DFT results

crystal	symmetry	system	theory	remark	result	observed
Si4TeS(010) slab	P2/c, #13	-	r2SCAN+rVV10	-	surface energy 0.19 J m-2	-
Lu2MnZrO6	P21/c	neutral O vacancy, O-rich	r2SCAN+U	-	defect formation enthalpy ΔHf 6.62 eV	-
U6Ni3Cu3Sb8	C2, #5	-	r2SCAN	-	density 10.49 g cm⁻³; decomposition energy ΔEd (compound minus competing phases) -5 meV atom⁻¹; E_coh per atom 4.51 eV/atom; Fermi-level density of states 0.61 per eV per atom	-
barium zirconate	P6_3/mmc, #194	-	r2SCAN	-	cell volume per atom 15.5 Å^3/atom	BaZrO3 (Pm-3m): volume 14.73 Å³/atom (diffraction)
Ba3Zn2Ga(100) slab	C2/c, #15	-	PBEsol	-	E_vac − EF 2.45 eV	-
PdV2O6	P42/mnm	-	r2SCAN+U+rVV10	-	ΔEf -1.85 eV/atom	-
Ag2GeSeS2	Cmc2_1, #36	Pd-for-Ag substitution (Pd_Ag)	the study of a defect (r2SCAN, against HSE06's band edges)	-	E_f(defect) at EF = (EV + EC)/2 for the most favorable chemical potentials 1.07 eV	-
Li4Fe3Ti3Nb2O16	P1, #1	-	r2SCAN	-	shear modulus μ 61 GPa; elastic modulus (E) 156 GPa	-
Bi16SnO19(SO3)7	P1	(001) surface	r2SCAN	may be polar	surface energy 0.46 J m-2	-
HgInPSe	R3m, #160	-	HSE06	-	computed E_gap 0.60 eV	-
Zr5Ge2Te2	Cmce, #64	-	r2SCAN	-	net magnetization 0.00 μ_B/atom	-
strontium zinc silicate(102) slab	P-42_1m, #113	-	r2SCAN	-	surface energy 1.09 J m-2	-
Mg6AgIn3	P2_1/m, #11	-	r2SCAN	-	cell volume per atom 21.6 Å^3/atom	-
NaCa4B3N6	Im-3m, #229	neutral N vacancy defect (Vac_N)	r2SCAN	unsure	vacancy-induced change in total magnetic moment 0.00 μB	-
GeIrSe	P2_1, #4	-	r2SCAN	-	density 10.55 g cm⁻³; decomposition energy ΔEd (compound minus competing phases) 42 meV atom⁻¹; E_coh per atom 4.96 eV/atom	-
AgIn3Sb2Te2	P-4m2, #115	H interstitial (H_i)	the study of a defect (r2SCAN+rVV10, against HSE06's band edges)	-	E_f(defect) at EF = (EV + EC)/2 for the most favorable chemical potentials 1.48 eV	-
orthorhombic Y3Ge5	-	-	RPBE	-	hydrogen adsorption energy calculated with the RPBE functional -0.22 eV	-
Sr2Ti2O5(102) slab	P4/mmm, #123	-	r2SCAN	-	surface energy 1.11 J m-2	-
MgMnF5(001) slab	C2/c, #15	-	HSE06, as a correction to r2SCAN+rVV10	the crystal distorts in a learned potential	HSE06 ionisation potential (IP) 9.22 eV; EA (HSE06, most stable surface) 6.14 eV	-
GaTiTaO6	P42nm	(110) surface	band alignment (HSE06, as a correction to r2SCAN)	-	HSE06 CBO vs. InP -0.72 eV; HSE06 valence band offset (hole barrier) from InP 2.93 eV; HSE06 limiting barrier height from InP at the most stable surface -0.72 eV	-
SrMn2Sb2	P-3m1	-	r2SCAN+rVV10	-	density 5.27 g cm⁻³; decomposition energy ΔEd (compound minus competing phases) -48 meV atom⁻¹; E_coh per atom 3.55 eV/atom	-
Cd2ZnO3	Imm2, #44	-	HSE06+D3	-	computed Eg (direct) 1.28 eV; computed E_gap with SO coupling 1.27 eV; density 6.53 g cm⁻³; decomposition energy ΔEd (compound minus competing phases) 83 meV atom⁻¹	-
KPd2Hg3	Cmcm, #63	-	r2SCAN	-	density 9.69 g cm⁻³; decomposition energy ΔEd (compound minus competing phases) 0 meV atom⁻¹; E_coh per atom 2.02 eV/atom; Fermi-level density of states 0.30 per eV per atom	-
calcium cyanamide	R-3m, #166	-	HSE06 with spin-orbit coupling where it matters, at 300 K	-	electron density-of-states effective mass (HSE06) 0.62 mₑ	-